r²SCAN gives HgAuCaNaAs₂ (space group No. 11) an E_f of -0.6 eV per atom.
r²SCAN gives Mn₄Co₄Ni intermetallic (space group No. 164) a maximum magnetic moment on an individual atom of 3.60 μB, a saturation magnetic polarisation J_s of 2.37 T and a magnitude of the spin polarisation of the Fermi-level density of states of 51 %.
r²SCAN gives Ti₅Co₈Ir₂In₅ intermetallic (space group No. 87) a maximum magnetic moment on an individual atom of 1.42 μB, a saturation magnetic polarisation J_s of 0.00 T and a magnitude of the spin polarisation of the Fermi-level density of states of 0.00 %.
LDA gives ZrTiVMn₃ intermetallic (space group No. 186) an E_f of -0.2 eV per atom.
r²SCAN predicts that Mn2FeAl2 (space group I4/mmm) has a maximum magnetic moment on an individual atom of 3.01 μB, a saturation magnetic polarisation J_s of 0.00 T, a magnitude of the spin polarisation of the Fermi-level density of states of 0.00 % and an energy by which FM order is favored over the best competing order of -32 meV per magnetic atom.
r2SCAN+U gives V₂₅O₃₂ (vanadium oxide) (space group No. 1) an E_f of -2.4 eV per atom.
r²SCAN gives Ni2O3 (space group R-3c) a maximum magnetic moment on an individual atom of 0.94 μB, a saturation magnetic polarisation J_s of 0.52 T, a magnitude of the spin polarisation of the Fermi-level density of states of 100 % and an energy by which FM order is favored over the best competing order of 8 meV per magnetic atom.
r²SCAN gives a Be₂PN₃(010) slab (space group No. 36) a specific surface energy of 1.9 J/m².
r²SCAN gives Bi₂CaTeSe₃ (space group No. 160) a density of 6.35 g cm⁻³, an E_hull (compound itself excluded from the hull) of 21 meV atom⁻¹ and a cohesion energy of 3.28 eV per atom.
r2SCAN+U fit to orders, Monte Carlo gives Cu₃WO₆ (copper tungsten oxide) (space group No. 205) (transition: Néel) a Néel temperature from energy mapping of 19 K.
r²SCAN gives Ti₂CrSn₄ intermetallic (space group No. 15) an E_f of -0.2 eV per atom.
r2SCAN+rVV10 predicts that YMnTe3 (space group P4/nmm) has a theoretical bandgap energy of 0.0 eV.
r²SCAN gives Sr2HfZn (space group I4/mmm) a theoretical bandgap energy of 0.0 eV.
r²SCAN predicts that Ba₃WInP₄ (barium tungsten indium phosphide) (space group No. 14) has a total magnetic moment per atom of 0.0 μB/atom.
r²SCAN gives rutile HfO2 (space group P42/mnm) an incompressibility of 227 GPa. When HfO2 (PbCl2 type, Pnma) is measured, the bulk modulus is 340 GPa.
r²SCAN predicts that CaLa₃NiPd₁₁ intermetallic (space group No. 42) has an incompressibility of 116 GPa.
r2SCAN+U predicts that Li2FeF4 (space group I4/mmm) has an E_f of -2.7 eV per atom.
r²SCAN predicts that Na₄Mg₄Pb₃ intermetallic (space group No. 139) has a total magnetic moment per atom of 0.0 μB/atom.
AFQMC on cohesion (against r2SCAN+rVV10) gives NaLi₃Sr₂S₄ (sodium lithium strontium sulfide) (space group No. 156) an AFQMC correction to the cohesive energy of -0.11 eV per atom.
HSE gives Mg3V2O5 (space group C2/m) a maximum magnetic moment on an individual atom of 2.18 μB, a saturation magnetic polarisation J_s of 0.00 T and an energy by which FM order is favored over the best competing order of -222 meV per magnetic atom.
r2SCAN+U+rVV10 predicts that InCoTeO₅ (space group No. 14) has an average volume per atom of 13 Å^3/atom.
r2SCAN+rVV10 predicts that Ge2SiP4 (space group Pnma) has an E_f of 0.0 eV per atom.
r2SCANh gives Rb₃Bi₂CuS₅ (rubidium bismuth copper sulfide) (space group No. 13) a total magnetic moment per atom of 0.0 μB/atom.
HSE gives La₂MoO₆ (lanthanum molybdenum oxide) (space group No. 121) a theoretical E_g^dir of 5.15 eV and a theoretical E_g (with SOC) of 5.00 eV. As measured, it has a band gap of 3.65 eV (powder, absorption edge from reflection spectrum).